When Heusler Co₂MnSb is calculated with r²SCAN (remark: without LO-TO splitting), the highest zone-center phonon is 240 cm-1.
When HfAuPtZn (F4̄3m) is calculated with HSE, the lowest optical phonon at the zone centre (negative if imaginary) is 64.60 cm⁻¹.
We ran GGA-PBEsol on HgO (R3m) and found that its density of states within about 0.2 eV of the Fermi level is 0.089 states/eV per atom.
When MgSc₂ZrO (P4/mmm) is calculated with HISS, the lowest optical phonon at the zone centre (negative if imaginary) is 198.5 cm⁻¹.
We ran PET-OMAD-S (machine-learned potential) on BaCaZnAu₂ (I4̄m2) (remark: without LO-TO splitting) and found that its highest zone-center phonon is 206 cm-1.
When CoNiGe4 (R-3m) (at 2.5 GPa) is calculated with HSE, the density of states within about 0.2 eV of the Fermi level is 0.189 states/eV per atom.
We ran GGA-PBEsol on TiTaPdAl3 (Amm2) and found that its density of states within about 0.2 eV of the Fermi level is 0.461 states/eV per atom, its shear modulus (Hill average) is 65.42 GPa, its Young's modulus (Hill average) is 171.2 GPa, its Drude plasma energy (mean over directions) is 3.443 eV, its resistivity times mean free path, ρλ (mean over directions) is 17.35 10⁻¹⁶ Ω m² and its Poisson's ratio (Hill average) is 0.309.
When ordered Ga₀.₆Al₀.₄As₀.₄Sb₀.₆ (R3m) is calculated with SCAN+rVV10, the electron effective mass is 0.05 m_e.
When TaMoRu₄Pt₂ (I4/mmm) is calculated with HSE (remark: without LO-TO splitting), the highest zone-center phonon is 261 cm-1.
When SrIr₂O₆ (P3̄1m) is calculated with MACE-MPA-0 (machine-learned potential), the volume is 14.6 Å³/atom.
We ran r²SCAN on ReAg₈ (I4/mmm) (at the lattice parameters of RePt₈) (remark: without LO-TO splitting) and found that its highest zone-center phonon is 202 cm-1.
When 3R-CuInO₂ (+3.6% shear, axes [112̄0] and [11̄00]) is calculated with DFT-LDA, the computed smallest direct gap is 0.761 eV.
When PbSnSeTe (P21/m) is calculated with PET-MAD-S 1.6 (machine-learned potential), the highest zone-centre vibration of the computed cell is 122.9 cm⁻¹.
We ran LDA (VWN) on MgZn2Se2Te (P3m1) and found that its computed smallest direct gap is 0.280 eV.
We ran r²SCAN on GaSb (-1.2% biaxial strain parallel to (111)) and found that its energy relative to the unstrained cell is 3.448 meV/atom and its mean in-plane stress, positive in tension is -1.560 GPa.
When MnBeZn₂O₄ (I4̄2m) is calculated with r²SCAN, the volume is 10.6 Å³/atom.
We ran HSE on Ag4Pt2InAl (P-6m2) and found that its volume is 18.4 Å³/atom.
When CuInAl₃GaO₈ (R3m) is calculated with GGA-PBEsol, the bulk modulus is 184 GPa.
Experiment gives unstrained SnSe (Pnma) a band gap of 0.91 eV (300 K, optical absorption edge). We ran HSE on NaCl-type SnSe (-4.5% strain along [111], no Poisson relaxation) and found that its computed band gap is 0.00 eV.
We ran TM on TiPtSi (F4̄3m) and found that its volume is 16.6 Å³/atom.
We ran r²SCAN on Sc₂InYN₄ (P4mm) and found that its formation energy is -1.55 eV/atom.
When c-BAs (+2% biaxial strain parallel to (110), zero out-of-plane strain) is calculated with r²SCAN, the energy relative to the unstrained cell is 12.31 meV/atom and the mean in-plane stress, positive in tension is 6.974 GPa.
We ran r²SCAN on ZrIr₂As₂ (I4/mmm) and found that its formation energy is -0.29 eV/atom.
We ran B3LYP+SOC on BePbZn₂S₄ (I4̄2m) (remark: without LO-TO splitting) and found that its highest zone-center phonon is 460 cm-1.
We ran r²SCAN on RuS₂ (P4₂/mnm) (remark: without LO-TO splitting) and found that its highest zone-center phonon is 475 cm-1.
When ordered Sn₀.₅Ge₀.₅O₂ (I4̄m2) (+1% biaxial strain parallel to (001)) is calculated with DFT-LDA, the computed band gap is 1.02 eV.
When Si₆CSn₂Ge₃ (C2) (-1.6% biaxial strain parallel to (001)) is calculated with SevenNet-0 (machine-learned potential), the volume is 20.6 Å³/atom.
When ordered Ga₀.₅Al₁.₅BSb₃ (P3m1) is calculated with PET-OMAD-S (machine-learned potential), the elastic constant C44 is 27.40 GPa, the Poisson's ratio (Hill average) is 0.281, the Vickers hardness (empirical estimate) is 4.645 GPa, the longitudinal speed of sound in a polycrystal is 4.492 km/s, the transverse speed of sound in a polycrystal is 2.482 km/s and the elastic Debye temperature is 281.5 K.
When La₂Pd₂PBiO₂ (P4mm) (at 2.5 gigapascals) is calculated with r2SCAN+D3(BJ)-ATM, the density of states within about 0.2 eV of the Fermi level is 0.438 states/eV per atom.
We ran GGA-PBEsol on Hf₂Mo (I4/mmm) and found that its formation energy is -0.01 eV/atom.
When PbZnSeTe (Cc) is calculated with HSE (remark: doubtful: this method may have relaxed the cell to another structure than the given one), the computed band gap is 1.75 eV.
We ran DFT-LDA on YRh2NiB (P4/mmm) and found that its density of states within about 0.2 eV of the Fermi level is 0.069 states/eV per atom.